First-principles data

Task: estimate the PBEsol result for Mg2SSe (P6_3mc, no. 186).
Answer: lowest optical phonon frequency at Γ (imaginary shown as negative) 42.05 cm-1

Q: What does PBE give for AuPb2Sn2 (Aea2, no. 41)?
A: The formation energy is -0.06 eV per atom.

Task: estimate the vdW-DF-cx result for SiSn (P3m1, no. 156).
Answer: atomic volume 27.6 A^3/atom

Task: estimate the PBEsol result for Si3Ge5 (Pmm2, no. 25) (+0.75% biaxial strain in the (100) plane) (remark: without LO-TO splitting).
Answer: ω_max(Γ) 452 cm-1

Q: What does PBE give for rock-salt HfN (Fm-3m) (-1.5% biaxial strain in the (001) plane)?
A: The N(E) within ~0.2 eV of EF is 0.304 states/eV per atom, the average Fermi velocity is 10.78 10⁵ m/s, the elastic strain energy is 12.08 meV atom⁻¹ and the average in-plane normal stress (+ tensile, − compressive) is -10.92 GPa.

Task: estimate the PBE result for Pt2Ge (P6_3/mmc, no. 194) (at 15 GPa).
Answer: N(E) within ~0.2 eV of EF 0.622 states/eV per atom

Task: estimate the PBEsol result for gamma-Ge3N4 (remark: doubtful: it includes the strain energy of another functional's geometry).
Answer: energy difference ΔE with respect to the P63/m phase 49.12 meV atom⁻¹

Task: estimate the PW91 result for rock-salt YSe (Fm-3m) (at 1 GPa).
Answer: atomic volume 23.7 A^3/atom
When YSe (Fm-3m) at ambient pressure is measured, the volume is 23.19 Å³/atom (diffraction).

Q: What does PBEsol give for ferroelectric NaNO2 (-3.6% biaxial strain in the (100) plane, other dimensions held)?
A: The elastic strain energy is 11.30 meV atom⁻¹ and the average in-plane normal stress (+ tensile, − compressive) is -3.587 GPa.

Task: estimate the LDA result for Sr2ZrNbO6 (P4/mmm, no. 123) (remark: doubtful: it includes the strain energy of another functional's geometry).
Answer: formation energy -3.51 eV per atom

Task: estimate the optB88-vdW result for Zn2SnGeO6 (R3, no. 146) (-1.2% biaxial strain in the (0001) plane).
Answer: elastic strain energy 3.629 meV atom⁻¹ and average in-plane normal stress (+ tensile, − compressive) -4.328 GPa

Q: What does PET-OMat-S (machine-learned potential) give for CdZnSe2 (P3m1, no. 156) (-2% uniaxial strain along [1-100])?
A: The atomic volume is 26.5 A^3/atom.

Task: estimate the r2SCAN result for Ti2W3 (Fmmm, no. 69) (-1.5% biaxial strain in the (010) plane).
Answer: cell length a 3.126 angstrom, b-axis lattice constant 4.574 angstrom, unit-cell edge length c 22.00 angstrom, ρ_calc 13.67 g/cm^3, average nearest-neighbor distance 2.684 angstrom and distance from tungsten to the closest atom in its first coordination shell 2.670 angstrom

Q: What does PBEsol give for GeBiInTe4 (I-4m2)?
A: The cell length a is 6.049 angstrom, the unit-cell edge length c is 11.74 angstrom, the ρ_calc is 7.008 g/cm^3 and the average nearest-neighbor distance is 2.966 angstrom.

Q: What does LDA give for AgO (P4_2/mmc, no. 131)?
A: The N(E) within ~0.2 eV of EF is 0.441 states/eV per atom and the average Fermi velocity is 3.582 10⁵ m/s.

Q: What does PBE+D3(BJ) give for AuInI4 (C2/m, no. 12)?
A: The formation energy is -0.52 eV per atom.

Task: estimate the PBEsol result for SnAlAsSe (P4/mmm, no. 123).
Answer: formation energy -0.25 eV per atom

Task: estimate the rVV10 result for a sheet of GeSc2Se2Te2 (remark: doubtful).
Answer: ionization potential 5.86 eV

Task: estimate the PBE result for ZnS (P3m1).
Answer: theoretical band gap 2.02 eV
In the lab, ZnS (sphalerite, F-43m) shows a band gap of 3.6 eV (at Γ).

Task: estimate the r2SCAN result for Pd4HfSi (Pmmn, no. 59) (remark: doubtful: it includes the strain energy of another functional's geometry).
Answer: formation energy -0.64 eV per atom

Task: estimate the HSE06@PBE result for cubic Na3SbS4 (+1% uniaxial strain along [111]).
Answer: theoretical minimum direct band gap 2.979 eV

Task: estimate the MACE-MPA-0 (machine-learned potential) result for WTi3Si2Ta2 (Pm, no. 6).
Answer: lowest optical phonon frequency at Γ (imaginary shown as negative) 56.61 cm-1

Task: estimate the PBEsol result for thiospinel NiCo2S4 (+1.5% uniaxial strain along [001]).
Answer: atomic volume 14.0 A^3/atom

Q: What does PET-OMat-S (machine-learned potential) give for WNbCo6 (P-6m2)?
A: The elastic modulus C44 is 108.9 GPa.

Task: estimate the PBEsol result for NbRu2Mo (P4mm, no. 99).
Answer: basal-plane resistivity scaling figure of merit (ρ0λ) 6.138 10⁻¹⁶ Ω m² and ρ0λ along c 19.40 10⁻¹⁶ Ω m²

Task: estimate the rev-vdW-DF2 result for Re2SeTe3 (Imm2, no. 44).
Answer: formation energy 0.09 eV per atom

Q: What does r2SCAN give for NiAs-type CrSb (P6_3/mmc, no. 194)?
A: The atomic volume is 21.1 A^3/atom.
In experiments on it, the volume is 19.88 Å³/atom (diffraction).

Q: What does PBE give for BiSbSe3 (Immm, no. 71)?
A: The formation energy is -0.08 eV per atom.

Q: What does PBE give for Li2BiNbO6 (Amm2) (+3% uniaxial strain along [010], other dimensions held)?
A: The average nearest-neighbor distance is 1.943 angstrom, the distance from niobium to the closest atom in its first coordination shell is 1.793 angstrom and the largest Nb–ligand distance in the first coordination shell is 2.007 angstrom.

Task: estimate the PBEsol result for Y2TaNbO8 (C2, no. 5) (+2.4% uniaxial strain along [100], other dimensions held).
Answer: average nearest-neighbor distance 1.966 angstrom, distance from niobium to the closest atom in its first coordination shell 1.856 angstrom and largest Nb–ligand distance in the first coordination shell 1.930 angstrom

Q: What does HSE06@PBE give for a two-dimensional crystal of MoS2 (-1.2% biaxial strain in its plane)?
A: The theoretical band gap is 2.32 eV.

Task: estimate the HSE06@PBE result for In3GaAl2N6 (Cm, no. 8) (-1.2% biaxial strain in the (001) plane).
Answer: theoretical band gap 1.99 eV